formula	space group	system	method	remark	result	expt.
CsKPH	P3m1	-	PBEsol	-	volume 29.9 Å³ per atom	-
K4InI3Br2	C2/m, No. 12	-	PBEsol	-	shear modulus (Hill average) 6.62 GPa; Young's modulus (Hill average) 17.20 GPa; highest zone-centre vibration of the computed cell 127.0 cm⁻¹; energy of mixing from K4InBr5 and K4InI5 in the I4/m structure 7.240 meV/atom; Poisson's ratio (Hill average) 0.299; longitudinal speed of sound in a polycrystal 2.599 km/s	-
CoFe7	Fm-3m, No. 225	-	HSE06	doubtful	lowest optical phonon at the zone centre (negative if imaginary) 64.49 cm⁻¹	-
La6N2Se3S	C2, No. 5	-	r2SCAN	without LO-TO splitting	highest zone-center phonon 280 cm⁻¹	-
CsZnBiF6	P312, No. 149	-	PET-MAD-S 1.6 (machine-learned potential)	-	volume 20.9 Å³ per atom	-
TaMoW2	P2/m	-	r²SCAN+SOC	-	density of states within about 0.2 eV of the Fermi level 0.355 states/eV per atom; mean Fermi velocity 7.208 10⁵ m/s	-
BaAl2O4	C2, No. 5	uniaxial [001] strain of -3.6%	r2SCAN	without LO-TO splitting	highest zone-center phonon 967 cm⁻¹	-
Ti3MoIr2	Cmmm, No. 65	-	r²SCAN+rVV10+SOC	-	density of states within about 0.2 eV of the Fermi level 0.369 states/eV per atom	-
CdZn3Se4	R3m	+2.4% biaxial strain in the (11-20) plane, other dimensions held	GW (G₀W₀@r²SCAN)	-	computed band gap 1.75 eV	CdZn3Se4 (alloy, F-43m): band gap = 2.46 eV (film, 15 K, photoluminescence)
MgHgO2	R-3m, No. 166	-	PBEsol	without LO-TO splitting	highest zone-center phonon 669 cm⁻¹	-
Ag2AlAsS4	P1, No. 1	-	HISS	-	electron effective mass 0.57 electron masses	-
Na2LaScSeS3	Pm, No. 6	-	PBEsol	-	static dielectric constant 18.0	-
Zr2CuH2	I4/mmm, No. 139	-	SevenNet-0 (machine-learned potential)	-	formation energy -0.36 eV per atom	-
IrPt	P4/nmm, No. 129	keeping the FePt lattice	HSE06	doubtful: it relaxed to a cell whose proportions differ from the given one's by over 8%; without LO-TO splitting	highest zone-center phonon 215 cm⁻¹	-
NbV3Pd8	C2/m, No. 12	-	PBEsol	-	bulk modulus 222 GPa	-
Hf2TaV3N6	R32, No. 155	keeping the Hf2TaNb3N6 lattice	r2SCAN	doubtful	phonon-limited resistivity at 300 K 164.1 μΩ cm	-